DFT results

## CdHg2Zn2Te5 [Cm], (010) surface, 4.4 Å film
PBE results
IP: 5.1 eV

## ZrMoTeO8 [#156], two-dimensional structure, 1L nanosheet
PBE+D3(BJ) results
remark: doubtful
IP: 9.0 eV

## Hf3S5Te [#146], two-dimensional structure, 1L nanosheet
LDA results
IP: 6.0 eV

## alpha-quartz silica(0001) [#152], d_slab = 5.5 Å
HSE06@PBE results
IP: 9.6 eV
measured: SiO2 (amorphous): ionisation energy = 9.4 eV

## P (phosphorus), substitutional Sb in a sheet, Sb doping level: 12.5%
revTPSS results
remark: doubtful
IP: 6.1 eV

## phenacite-type germanium nitride(0001), d_slab = 4.6 Å
PBE0@PBE results
IP: 7.3 eV

## ordered GaTe0.5Se0.5 [#160], two-dimensional structure, 1L nanosheet
PBE+D3(BJ) results
remark: doubtful
IP: 5.1 eV

## HfSSe [#156], two-dimensional structure, 2-layer slab
PBE0@PBE results
remark: doubtful: the k-mesh, or the interpolation on it, may be too coarse
IP: 6.5 eV

## ordered CdSe0.5Te0.5(11-20) [#160], d_slab = 4.5 Å
HSE06@PBE results
IP: 6.0 eV

## Ga5AlN6(10-10) [#157], d_slab = 4.8 Å
PBE0@PBE results
IP: 6.8 eV

## HfSiC2(11-20) [#156], d_slab = 8.3 Å
r2SCAN results
IP: 4.1 eV

## wurtzite AlN [P63mc], (11-20) surface, 4.7 Å film
HSE03 results
IP: 6.0 eV
measured: AlN (P63mc): ionisation energy = 9.5 eV (air-exposed epitaxial film, unchanged after sputter and anneal, synchrotron ARUPS)

## AlSb (aluminum antimonide) [#216], (1 1 0) surface, d_slab = 6.6 Å
PBE results
IP: 4.9 eV
measured: ionisation energy = 5.22 eV ((110) face)

## InAlPSb(11-20) [#160], d_slab = 6.4 Å
r2SCAN results
IP: 5.3 eV

## GaSb (gallium antimonide), (11-20)-cut slab, approximately 8 Å thick, with As on the outermost Sb sites
PBE results
IP: 5.0 eV

## zinc blende cadmium sulfide(1 1 0) [#216], d_slab = 16.8 Å
vdW-DF-cx results
IP: 6.0 eV
measured: CdS (phase not stated): ionisation energy = 6.7 eV (single crystal, (110) face, 1x1 surface)

## alpha-GeSe [Pnma], sheet, 2 layers
SCAN results
IP: 4.7 eV
measured: GeSe (orthorhombic (GeS-type, Pnma)): ionisation energy = 5.47 eV (photoemission)

## CdSiNSb [P3m1], (11-20) surface, 5.9 Å film
PBEsol results
IP: 4.9 eV

## half-Heusler TiPtGe [F-43m], (110) surface, 4.2 Å film
LDA results
IP: 4.5 eV

## GaS [R-3m], sheet, 3 layers
r2SCAN+D4 results
IP: 6.0 eV
measured: GaS (P63/mmc): ionisation energy = 6.5 eV (ultraviolet photoemission in ultrahigh vacuum)

## polar orthorhombic hafnium oxide(1 0 0) [#29], d_slab = 10.4 Å
PW91 results
IP: 7.2 eV

## NaSbO2 (sodium antimonite) [#15], (0 0 1) surface, d_slab = 10.9 Å
r2SCAN results
IP: 4.9 eV

## monoclinic InGaO3 [C2/m], (100) surface, 19.0 Å film
PBEsol results
IP: 6.7 eV

## Ta2O5 (tantalum pentoxide) [#65], (0 1 0) surface, d_slab = 19.7 Å
PBEsol results
IP: 5.7 eV